Calculated properties

Ca3Cu2Be2P4 (space group P-3m1) | HSE06 | net magnetic moment μ 0.0 Bohr magnetons per atom
rhombohedral strontium uranate | r2SCAN | G 55 GPa | Young's modulus (Y) 148 GPa
LaK2IO6 (space group P-31c, trigonal) | r2SCAN | formation enthalpy -1.8 eV per atom
Nd3O4Cl (space group Pmma) | HSE06 (remark: 4f levels left out) | theoretical min. direct gap 2.85 eV
Nb7Sn (space group Im-3m) | PBE | bulk modulus K 168 GPa
AlNiZr (space group P-62m, hexagonal) | PBEsol | net magnetic moment μ 0.0 Bohr magnetons per atom
Sn2LiAs2 (space group R-3m, rhombohedral) | r2SCAN | formation enthalpy -0.3 eV per atom
PdTc2Na3As3 (space group P21/m, monoclinic) | r2SCAN (remark: the magnetic order is undecided) | maximum local magnetic moment 0.52 μB | μ_0M_s 0.06 T | absolute spin polarisation at the Fermi level 6 % | energy change from FM to the most stable non-FM ordering 1.2 meV per magnetic atom
Ga2Ru6Ca3Ge4 (space group I4/mmm, tetragonal) | r2SCAN | ρ 7.07 g/cm³ | density of states at the Fermi level 0.50 per eV per atom
MnAs2 (space group P21/c, monoclinic) | r2SCAN | volume per atom 19 Å³ per atom
Ho2Cs3F9 (space group R3m, rhombohedral) | HSE06 (remark: 4f levels left out) | theoretical min. direct gap 8.96 eV
lithium niobate (LiNbO3) (space group C2/m, monoclinic) | r2SCAN | volume per atom 12 Å³ per atom [observed: LiNbO3 (R3c): volume = 10.63 Å³/atom (293 K, diffraction)]
HgTl2GeTe4 (space group I-42m, tetragonal) | HSE06 | theoretical min. direct gap 0.69 eV
Al2Pd2Si (space group P-3m1, trigonal), (01-11)-oriented surface | r2SCAN | surface energy γ 1.1 J m⁻²
PbHgF6 (space group Amm2) | r2SCAN | ρ 8.81 g/cm³ | E_hull (compound itself excluded from the hull) 83 meV/atom | energy of cohesion 2.89 eV per atom
TlMgLa (space group P63mc, hexagonal) | PBE | formation enthalpy -0.4 eV per atom
sodium orthothioborate (Na3BS3) (space group P-62c, hexagonal) | PBE | formation enthalpy -0.9 eV per atom
Cu2La4O4Se3 (space group R-3m, rhombohedral) | HSE06 | theoretical min. direct gap 2.28 eV
RaThBr6 (space group Pc) | r2SCAN+rVV10 | volume per atom 40 Å³ per atom
thallium(III) bromide (TlBr3) (space group I4132, cubic) | r2SCAN+rVV10 | volume per atom 43 Å³ per atom
VCa2O4 (space group I41/acd, tetragonal) | r2SCAN+U | formation enthalpy -3.0 eV per atom
Mn6TiGe6 (space group Cmm2, orthorhombic) | r2SCAN | maximum local magnetic moment 3.92 μB | μ_0M_s 0.95 T | absolute spin polarisation at the Fermi level 23 % | energy change from FM to the most stable non-FM ordering 21 meV per magnetic atom
Mg3Hf2O7 (space group P-1) | HSEsol | theoretical min. direct gap 6.07 eV | ρ 6.01 g/cm³ | E_hull (compound itself excluded from the hull) 111 meV/atom
rhombohedral perovskite cesium germanium trichloride | r2SCAN | ρ 3.17 g/cm³ | E_hull (compound itself excluded from the hull) -24 meV/atom | energy of cohesion 3.21 eV per atom [observed: CsGeCl3 (hexagonal): density = 3.15 g/cm³ (298 K)]